Simulation summary

- LaWN3 in Cmcm: DD-PBE0 theoretical band gap 2.12 eV [measured: LaWN3 (R3c): band gap 1.2 eV (powder)]
- S₂Se₂TiZr in #10: r2SCAN+rVV10 average volume per atom 22.5 Å^3/atom
- argutite (GeO₂), -2.25% biaxial strain parallel to (110): WC theoretical E_g^dir 2.280 eV [measured: unstrained GeO2 (rutile, P42/mnm): band gap 4.6 eV (single crystal, spectroscopic ellipsometry)]
- ReRh₂ in #71: r2SCAN-L theoretical band gap 0.00 eV
- Cl₃Si in #148: HSE06+D3 length of lattice vector a 6.399 Å, lattice parameter c 21.25 Å, calculated density 1.777 g/cm^3, mean nearest-neighbour (NN) spacing 2.028 Å
- Cr₂Fe in #63: DFT (PBEsol) frequency of the lowest Γ-point optical mode (negative values denote imaginary frequencies) 142.3 cm-1
- AlMg₃ in #69: HSE06 hybrid DFT theoretical band gap 0.00 eV
- CdCuKS₂ in #67: r2SCAN meta-GGA highest Gamma-point phonon wavenumber of the calculated cell 405.4 cm-1